Crystal, Space group, System, Functional, Result, experimental value
TiO2-II, No. 60, -, GGA-PBEsol, volume 10 Å^3/atom, TiO2 (P42/mnm): volume 10.41 Å³/atom (diffraction)
SiPCl, No. 1, uniaxial strain ∥ [001]: +1.6%, r²SCAN+D3(BJ), longest Si–X distance (X = first-shell neighbor) 2.148 Å; strain averaged over the two transverse directions -0.210 %, -
Ta3VO10, Pm, -, DFT-LDA, mean bond length between the V site and its 6 nearest neighbours 1.911 Å, -
Al5In2As5Sb2, No. 8, constrained to the Ga2Al5As5Sb2 lattice, GGA-PBEsol, density of electronic states g(E) within roughly 0.4 eV on either side of the Fermi level 0.077 states/eV per atom, -